DFT results

Experimentally, YTaO4 (P2/c) at ambient pressure has a volume of 12.21 Å³/atom (diffraction). PET-OMat-S (machine-learned potential) gives YTaO₄ (yttrium tantalate) (No. 115) (at 4.5 GPa) a volume of 11.4 Å³/atom.